| Compound | Symmetry | Functional | Remark | Heat of formation [eV/atom] | observed |
|---|---|---|---|---|---|
| C15 ZrMo2 | - | LAK | - | -0.12 | formation enthalpy -17.4 kJ/mol (powder, high-temperature direct synthesis calorimetry) |
| orthorhombic EuMnO3 (europium manganese oxide) | Pnma | r2SCAN+U | - | -2.73 | - |
| CsCl-type IrAl | - | rVV10 | - | -0.90 | formation enthalpy -185.5 kJ/mol (powder, direct synthesis calorimetry) |
| rhombohedral B6 P1 | R-3m | rev-vdW-DF2 | - | -0.30 | formation enthalpy -129.7 kJ/mol (298 K, from white phosphorus; uncertainty up to 25 kcal/mol; assumed Debye temperature used, vapour equilibrium) |
| NaBH4 | P42/nmc | r2SCAN+D3 | - | -0.40 | NaBH4 (Fm-3m): formation enthalpy -188.6 kJ/mol (298 K) |
| trigonal RbFeMo2O8 (rubidium iron molybdenum oxide) | P-3m1 | r2SCAN+U | - | -1.98 | - |
| orthorhombic Ba2GdInSe5 (barium gadolinium indium selenide) | Cmc21 | PBE0 | - | -1.87 | - |
| Be2SiO4 | R-3 | DFT-PBEsol | - | -2.84 | formation enthalpy -3.1749 eV/atom (298 K) |
| BeAl2O4 | Pnma | BEEF-vdW | - | -2.96 | formation enthalpy -2300.8 kJ/mol, or -3.4066 eV/atom (chrysoberyl, 298.15 K) |
| monoclinic As1 K3 Nb2 Se11 | Cc | rVV10 | - | -0.71 | - |
| monoclinic GaCl3 (gallium chloride) | C2/m | RPBE | it relaxed far from the starting structure | -1.15 | formation enthalpy -1.36 eV/atom (298 K, thermochemical tables) |
| NaCl-type InTe | - | RPBE | - | -0.28 | InTe (I4/mcm): formation enthalpy -17.2 kcal/mol (298 K) |
| D022 TaPd3 | I4/mmm | HSE06, corrected for spin-orbit coupling | - | -0.58 | formation enthalpy -144.4 kJ/mol (direct synthesis calorimetry at 1473 K) |
| rocksalt EuS | Fm-3m | optB86b-vdW | - | -2.31 | formation enthalpy -443.5 kJ/mol (rock-salt, 298 K) |
| rhombohedral Al3 H6 K1 O14 S2 | R-3m | RPBE | - | -1.66 | formation enthalpy -5169.8 kJ/mol (alunite, 298 K, synthetic, almost stoichiometric) |
| orthorhombic Rb2AgVS4 (rubidium silver vanadium sulfide) | Fddd | RPBE | - | -0.96 | - |
| B2 TiRu | - | DFT-r2SCAN | - | -0.84 | formation enthalpy -154 kJ/mol (by calorimetry) |
| cubic Ce-Pt compound CePt2 | Fd-3m | BLYP | - | -1.09 | - |
| TlTaS3 | Pnma | OFR2 | - | -0.88 | - |
| CoP3 skutterudite | - | LAK | - | -0.33 | formation enthalpy -48.9 kcal/mol (298 K) |
| wurtzite MgTe | - | r2SCAN+rVV10 | - | -1.03 | formation enthalpy -209.3 kJ/mol, or -1.085 eV/atom (wurtzite, 298 K) |
| half-Heusler MnIrSn | - | r2SCANh | - | -0.38 | - |
| spinel CuRh2S4 | Fd-3m | MS2 | - | -0.50 | - |
| orthorhombic Ho-Au compound HoAu3 | Pmmn | DFT-PBEsol | - | -0.75 | - |